DFT results

compound & space group & case & functional & V/N [Å³ per atom] & experiment \\
\hline
Na8Au2Te5Cl30 & P-1 & - & r²SCAN+rVV10 & 26.6 & - \\
Ca3 Li4 N6 Si2 & C2/m & - & r²SCAN+rVV10 & 11.1 & - \\
Cs1 Se5 Ta16 Te3 & Cm & - & r²SCAN+rVV10 & 24.3 & - \\
Na2 O3 Ti1 & Cmc2_1 & - & r2SCAN & 14.4 & - \\
Ga4 N16 Sb3 Ta1 Zn8 & P1 & - & r2SCAN & 12.4 & - \\
Sr2CaMg4Be2N6 & Cm & - & HSEsol & 13.6 & - \\
Pt4Ag3Au5 & P-3m1 & - & r2SCAN & 16.6 & - \\
Al6 Ni1 Si17 Ti12 & Amm2 & - & PBEsol & 14.2 & - \\
Li1 N4 Sc1 Ti2 & Ccc2 & - & HSE06 & 9.7 & - \\
Y2CoMnO6 & P21/c & - & HSE06 & 10.9 & - \\
Al1 Cu1 Li2 S5 Si1 & P1 & - & HSE06 & 19.0 & - \\
Li1 Sc3 Zn4 & I4_1/amd & nonmagnetic calculation & r2SCAN & 17.5 & - \\
CsMo3Se3 & P63/m & - & r²SCAN+rVV10 & 25.4 & - \\
t-tellurium & - & - & r²SCAN+rVV10 & 34.2 & volume 33.99 Å³/atom (diffraction) \\
Cu4 Nd1 P2 & R-3m & - & r2SCAN & 14.8 & Cu4 Nd1 P2 (Pnnm): volume 15.01 Å³/atom (diffraction) \\
ScCu4Al & F-43m & - & r2SCAN & 13.6 & - \\
As2 Be1 Si1 & Pmc2_1 & - & HSE06 & 18.8 & - \\
Ni1 O2 Zn1 & R-3m & - & r²SCAN+U & 9.4 & - \\
chalcopyrite GaAlAs2 & - & - & r²SCAN+rVV10 & 22.6 & - \\
Cd23 Mg6 Se30 Sn1 & P1 & - & HSEsol & 27.8 & - \\
rock-salt scandium antimonide & Fm-3m & - & r²SCAN+rVV10 & 25.1 & volume 25.14 Å³/atom (diffraction) \\
Sc7O6N2 & Fm-3m & - & r2SCAN & 11.6 & - \\
CsMg5H11 & P-421m & - & r²SCAN+rVV10 & 12.5 & - \\
Ac1 Al4 & Imma & - & r2SCAN & 22.5 & - \\